Computed values

Na₄NBr (P6̄m2), keeping the Na₄NCl lattice by PBE0 -> calculated E_g 0.53 eV
KLiTe₂ (P6₃/mmc), external pressure of 6 GPa by PW91 -> cell volume per atom 28.6 Å³ per atom
Fe3CoPt3Ni5 (Pmm2) by r2SCAN meta-GGA -> net spin moment 1.39 Bohr magnetons per atom
ScTaAg₂Ga₂ (Pmc2₁) by DFT-LDA -> electronic DOS in a window of about ±0.4 eV centered on the Fermi energy 0.424 states/eV per atom
Sn₂GeSi₃N₈ (Pm), ε_biax = +0.75% in the (001) plane by DFT (PBEsol) (remark: doubtful) -> reciprocal of the direction-averaged inverse hole effective mass 1.656 m_0
WVSe₄ (P6̄m2) by rev-vdW-DF2 -> mass density 7.496 g cm⁻³, average nearest-neighbour interatomic distance 2.519 angstrom, unit-cell edge length a 3.310 angstrom, length of lattice vector c 12.85 angstrom, avg. NN distance at the V site (6 neighbors) 2.491 angstrom
ZnHgSeTe (Pmm2) by DFT (PBE) -> formation energy -0.35 eV atom⁻¹
GaTe, sheet by PW91 -> reciprocal of the direction-averaged inverse hole effective mass 2.248 m_0
Ruddlesden–Popper Li₂SrTa₂O₇ (I4/mmm), -1.5% uniaxial deformation along [001] by DFT (PBE) -> cell volume per atom 12.1 Å³ per atom [measured: unstrained Li2SrTa2O7 (I4/mmm): volume = 11.83 Å³/atom (diffraction)]
titanium(IV) oxide (P6₃/mmc) by DFT (PBEsol) -> mass density 1.827 g cm⁻³, average nearest-neighbour interatomic distance 1.806 angstrom, unit-cell edge length a 5.903 angstrom, length of lattice vector c 9.622 angstrom, avg. NN distance at the Ti site (4 neighbors) 1.806 angstrom [measured: TiO2 (phase not stated): density = 4 g/cm³]
Zn2Cd2O3S (P4/mmm) by LDA (VWN) (remark: doubtful) -> electronic DOS in a window of about ±0.2 eV centered on the Fermi energy 0.117 states/eV per atom
WMoS₂Se₂ (P3m1), -4.5% equibiaxial strain in (0001), other strain components zero by PBE+D3(BJ) (remark: without LO-TO splitting) -> highest phonon wavenumber at q = 0 (without LO–TO splitting) 455 cm-1
CaNiCr3O8 (R-3m) by PBE+U -> unit-cell edge length a 5.876 angstrom, length of lattice vector c 16.91 angstrom
Al₃GaO₆ (R3), external pressure of 12 GPa by SCAN -> cell volume per atom 8.4 Å³ per atom
Fe₃Co₂Ni (P4/mmm) by DFT (PBE) -> cell volume per atom 11.6 Å³ per atom
K3Mo2O7I (P63/mmc) by DFT (PBEsol) (remark: without LO-TO splitting) -> highest phonon wavenumber at q = 0 (without LO–TO splitting) 945 cm-1
cobalt ferrite (Fd3̄m), external pressure of 10 GPa by optB86b-vdW -> calculated E_g 0.00 eV
calcite-type gallium orthoborate (R3̄c) by DFT (PBE) -> calculated smallest valence-to-conduction band gap at the same k-point 3.825 eV
NbW₃S₂Se₆ (Cm), ε_biax = +1.6% in the (001) plane by GFN1-xTB (tight binding) (remark: doubtful: the average over energy may be far from the value at the Fermi level itself, and can even change the other way) -> electronic DOS in a window of about ±0.4 eV centered on the Fermi energy 0.315 states/eV per atom
CaHgFe4O8 (R3m) by PBE+U -> maximum spin magnetic moment on a single atom 4.088 μ_B
Hf₂Zr₂TiSe₁₀ (R3̄m) by SevenNet-l3i5 (machine-learned potential) (remark: doubtful: it relaxed to a cell whose proportions differ from the given one's by over 8%) -> c44 18.42 GPa
Pd₂Au₂In₃Sn (Amm2), +1.2% uniaxial deformation along [001] by DFT-LDA -> unit-cell edge length a 4.219 angstrom, unit-cell parameter b 6.824 angstrom, length of lattice vector c 21.05 angstrom, mass density 11.73 g cm⁻³, average nearest-neighbour interatomic distance 2.760 angstrom, minimum first-shell distance around In 2.744 angstrom
W₃MoSe₈ (P6̄m2), external pressure of 4 GPa by PBE+D3(BJ) -> cell volume per atom 18.7 Å³ per atom
antifluorite K2O (Fm-3m), +1.6% uniaxial strain along [111], other dimensions held by PBE0@PBE -> calculated smallest valence-to-conduction band gap at the same k-point 4.476 eV
HfMoN2 (P-6m2) by RPBE+SOC -> electronic DOS in a window of about ±0.2 eV centered on the Fermi energy 0.441 states/eV per atom, mean carrier speed at the Fermi energy 4.691 10⁵ m/s
Ga₃AlP₂As₂ (Pm), ε_biax = -1.6% in the (001) plane by GFN1-xTB (tight binding) -> cell volume per atom 22.2 Å³ per atom
simple cubic Bi (Pm-3m) by DFT (PBE) -> unit-cell edge length a 3.275 angstrom, mass density 9.875 g cm⁻³, average nearest-neighbour interatomic distance 3.275 angstrom [measured: Bi (arsenic structure, R-3m): density = 9.75 g/cm³]
LaAlTa₂O₈ (C2), +2% equibiaxial strain in (100), other strain components zero by DFT (PBE) -> calculated E_g 3.39 eV
Sc4In3N7 (C2/m), +2% uniaxial strain along [010], other dimensions held by SevenNet-l3i5 (machine-learned potential) -> strain energy E_s 4.454 meV atom⁻¹, axial stress under uniaxial loading (tensile positive) 5.605 GPa
MgZnO₂ (P4mm) by r2SCAN meta-GGA -> calculated smallest valence-to-conduction band gap at the same k-point 3.678 eV [measured: MgZnO2 (alloy, P63mc): band gap = 4.5 eV (film)]
Rh₂Sb (Fm3̄m) by optB86b-vdW -> cell volume per atom 18.0 Å³ per atom [measured: Rh2Sb (Pnma): volume = 15.89 Å³/atom (diffraction)]
tantalum digermanide (I4/mmm), +3% uniaxial deformation along [100] by DFT-LDA -> electronic DOS in a window of about ±0.2 eV centered on the Fermi energy 0.265 states/eV per atom, mean carrier speed at the Fermi energy 8.008 10⁵ m/s, strain energy E_s 8.739 meV atom⁻¹, axial stress under uniaxial loading (tensile positive) 5.645 GPa